Crystal & Symmetry & System & experiment & Theory & Remark & Volume [Å³/atom] \\
\hline
HfSi2 & P6/mmm & - & HfSi2 (Cmcm): volume 16.23 Å³/atom (diffraction) & SCAN & - & 16 \\
MoTa & #65 & - & - & PET-MAD-S 1.6 (machine-learned potential) & - & 17 \\
B2 ClRb & - & +2% isotropic strain within the (111) plane & unstrained ClRb (Fm-3m): volume 35.60 Å³/atom (diffraction) & SevenNet-0+D3(BJ) (machine-learned potential) & - & 31 \\
InNa2Sn & #194 & - & - & PBE+D3(BJ) & - & 28 \\
GaBP2 & P-4m2 & - & - & SevenNet-l3i5 (machine-learned potential) & - & 15 \\
B2FeNi3 & #42 & uniaxial strain ∥ [010]: +2% & - & PET-OMat-S (machine-learned potential) & not the ground state & 9 \\
MgRh2ScY4 & #166 & - & - & SevenNet-l3i5 (machine-learned potential) & - & 23 \\
Ag2S & P212121 & - & Ag2S (P21/c): volume 18.95 Å³/atom (diffraction) & DFT (r2SCAN) & - & 18 \\
Pd3AuCu4 & Pmm2 & - & - & DFT (PBEsol) & - & 13 \\
Fe2Ni2PdPt3 & #25 & - & - & SevenNet-0 (machine-learned potential) & - & 14 \\
C & #166 & -2% isotropic strain within the (0001) plane & unstrained C (Fd-3m): volume 5.67 Å³/atom (303 K, diffraction) & DFT-LDA & - & 8 \\
CuGaF4 & Cmmm & - & - & DFT (PBEsol) & - & 12 \\